First-principles data

When FeNiB2 (Imma) is calculated with PBE, the magnetic moment is 0.2 μB/atom. We ran PET-MAD-S 1.6 (machine-learned potential) on ordered Sn0.25Si0.75 (P-4m2) (+1.8% shear strain between [100] and [001]) and found that its strain energy is 1.420 meV/atom and its shear stress component is 1.006 GPa. When ordered Si0.1Ge0.9 (Imm2) (-0.5% biaxial strain in the (100) plane) is calculated with Tersoff (force field), the V/N is 22 Å3/atom. When Ba2ZrTiO6 (P4/mmm) (+3% biaxial strain in the (100) plane) is calculated with rigid-ion Morse (force field), the V/N is 14 Å3/atom. We ran PET-MAD-S 1.6+D3(BJ) (machine-learned potential) on V2O5 (P-1) (+1% biaxial strain in the (100) plane) and found that its strain energy is 2.005 meV/atom and its direction-averaged in-plane stress σip (positive for tension) is 2.449 GPa. Experimentally, unstrained TiN (Fm-3m) has a volume of 9.51 Å³/atom (diffraction). When rock-salt TiN (Fm-3m) (-0.8% uniaxial strain along [001]) is calculated with PBEsol, the V/N is 9 Å3/atom. Experiment gives Pt2Si (I4/mmm) a formation enthalpy of -190 kJ/mol (298.15 K, calorimetry). We ran r2SCAN on Pt2Si (Pnma) (remark: doubtful: it includes the strain energy of another functional's geometry) and found that its formation enthalpy is -0.6 eV/atom. We ran PBEsol on In2GaAlN4 (P21) (+1.5% shear strain between [100] and [010]) and found that its lowest optical phonon frequency at Γ (imaginary shown as negative) is 97.66 cm-1. When ordered Ge2.5Sn0.5N4 (Pm) is calculated with revPBE, the V/N is 14 Å3/atom. We ran Tersoff (force field) on ordered Ge0.75Si0.25 (P-4m2) (+2% uniaxial strain along [001], other dimensions held) and found that its strain energy is 3.751 meV/atom and its uniaxial normal stress (compression negative) is 2.708 GPa. We ran LAK on CoFeLa2O6 (C2/m) and found that its DOS near EF (about ±0.4 eV) is 0.081 states/eV per atom, its electron spin polarization in an energy window around EF is 51.38 % and its maximum atom-resolved spin moment is 4.013 μ_B. We ran HSE06 on BaBF4I (F-43m) and found that its calculated direct band gap is 6.217 eV. In experiments on SnO (romarchite, P4/nmm), the formation enthalpy is -280.71 kJ/mol. We ran LDA on SnO (Cmce) (remark: doubtful: it includes the strain energy of another functional's geometry) and found that its formation enthalpy is -1.4 eV/atom. We ran PET-OMAD-S (machine-learned potential) on CuPt-ordered InP0.5As0.5 (R3m) and found that its V/N is 27 Å3/atom. When defect chalcopyrite Ga2ZnTe4 is calculated with PBE, the V/N is 32 Å3/atom. When ordered AlTe0.5Se0.5 (R3m) is calculated with HSE06@PBE, the calculated direct band gap is 1.990 eV. We ran PBEsol on CoP4 (Immm) (at 12 GPa) and found that its cell length a is 3.085 angstrom, its b-axis length is 4.641 angstrom, its unit-cell parameter c is 8.779 angstrom, its mass density is 4.830 g/cm3, its mean nearest-neighbour distance is 2.284 angstrom and its shortest Co nearest-neighbour distance is 2.284 angstrom. We ran LDA on ZrNbO4 (P-4m2) and found that its V/N is 10 Å3/atom. We ran SevenNet-0 (machine-learned potential) on Fe8ReW3 (P3m1) and found that its V/N is 12 Å3/atom. We ran PBEsol on HfWMnBaO6 (F-43m) (remark: doubtful) and found that its DOS near EF (about ±0.2 eV) is 0.808 states/eV per atom and its electron spin polarization in an energy window around EF is 33.71 %. We ran PBE on Zn3SeTe2 (P63mc) and found that its stiffness matrix element C13 is 25.36 GPa, its stiffness matrix element C33 is 94.22 GPa and its stiffness matrix element C44 is 19.24 GPa. We ran PBEsol on SnGeSi4 (Imm2) (-1.5% biaxial strain in the (001) plane) and found that its lowest optical phonon frequency at Γ (imaginary shown as negative) is 68.35 cm-1. When a sheet of MoTe2 (+1.6% uniaxial strain in its plane, at right angles to a shortest lattice vector) is calculated with PBEsol, the electron affinity χ is 3.8 eV. When Co3Al (P-6m2) is calculated with PBEsol, the V/N is 11 Å3/atom.